Within r2SCAN meta-GGA, BaCuSi2O6 in P2/m is found to have a crystal density of 3.98 g cm⁻³ and a cohesive energy Ec of 5.79 eV atom⁻¹.
Within r2SCAN+U, MgCoO2 in No. 123 is found to have an E_f of -2.15 eV atom⁻¹.
Within DFT (PBE), HfMoSi in No. 189 is found to have a cell volume per atom of 16.6 Å³/atom.
Be2MnN2 in No. 139 was studied in r2SCAN+rVV10, where its crystal density equals 3.31 g cm⁻³, its energy relative to the most stable decomposition products equals 235 meV atom⁻¹ and its cohesive energy Ec equals 4.99 eV atom⁻¹.
CaPt3B in No. 99 was studied in DFT (PBE), where its E_f equals -0.70 eV atom⁻¹.
Within r2SCAN meta-GGA, Sr2Ru2GeN in No. 71 is found to have a crystal density of 6.11 g cm⁻³, an energy relative to the most stable decomposition products of 39 meV atom⁻¹, a cohesive energy Ec of 4.65 eV atom⁻¹ and a Fermi-level density of states of 0.46 per eV per atom.
Within r2SCAN+rVV10, SrZrSe3 in R-3 is found to have an E_f of -1.83 eV atom⁻¹.
Mg2BeAs2 in No. 122 was studied in HSE06 hybrid DFT, where its calculated minimum direct band gap equals 1.38 eV.
Within r2SCAN meta-GGA, CrIr2O6 in No. 136 is found to have an E_f of -1.38 eV atom⁻¹.
Tl2NiCoCl6 in No. 10 was studied in r2SCAN+U+rVV10, where its cell volume per atom equals 23.6 Å³/atom.
Within r2SCAN+rVV10, Ca2MoCl6 in No. 25 is found to have an E_f of -2.15 eV atom⁻¹.
beta-lithium iron phosphate (element: Fe) was studied in r2SCAN+U+V (U and V by linear response), where its r2SCAN+U+V max. site moment equals 3.49 μB.
Within HSE06 hybrid DFT, YCuW2O8 in P-1 is found to have a magnetic moment of 0.00 μB/atom.
Within r2SCAN meta-GGA, Ga3Te2Se in C2/m is found to have a calculated bandgap energy of 1.45 eV. Experimentally, Ga3Te2Se (alloy, C2/m) has a band gap of 1.78 eV (nanostructure, room-temperature photoluminescence).
Within r2SCAN+U+rVV10, MnNbF8 in No. 65 is found to have an E_f of -3.06 eV atom⁻¹.
Within r2SCAN meta-GGA, LaMnAsH in P4/nmm is found to have a calculated bandgap energy of 0.00 eV.
Li3TaS4 in No. 31 was studied in r2SCAN meta-GGA, where its crystal density equals 3.80 g cm⁻³, its energy relative to the most stable decomposition products equals 83 meV atom⁻¹ and its cohesive energy Ec equals 4.37 eV atom⁻¹.
NiSeO4 in Cmcm was studied in DFT (PBE), where its crystal density equals 4.61 g cm⁻³, its energy relative to the most stable decomposition products equals 87 meV atom⁻¹ and its cohesive energy Ec equals 3.93 eV atom⁻¹. In the lab, it shows a density of 4.808 g/cm³ (NiSO4 type, 298 K, X-ray density, X-ray powder diffraction).
lanthanum iodide in No. 194 was studied in HSE06+D3, where its calculated bandgap energy equals 2.40 eV. In experiments on LaI3 (Cmcm), the band gap is 3.3 eV.
BaTiGeO5 in No. 15 was studied in r2SCAN meta-GGA, where its cell volume per atom equals 13.6 Å³/atom.
Ca2HgSb2 in No. 36 was studied in HSE06 hybrid DFT, where its E_f equals -0.85 eV atom⁻¹.
Within r2SCAN meta-GGA, ThPtAsN in No. 129 is found to have a crystal density of 11.61 g cm⁻³, an energy relative to the most stable decomposition products of 8 meV atom⁻¹, a cohesive energy Ec of 6.10 eV atom⁻¹ and a Fermi-level density of states of 0.38 per eV per atom.
Within r2SCAN meta-GGA, indium tungstate in No. 13 is found to have a calculated minimum direct band gap of 3.42 eV.
MnAg4O2 in No. 166 was studied in r2SCAN meta-GGA, where its E_f equals -0.82 eV atom⁻¹.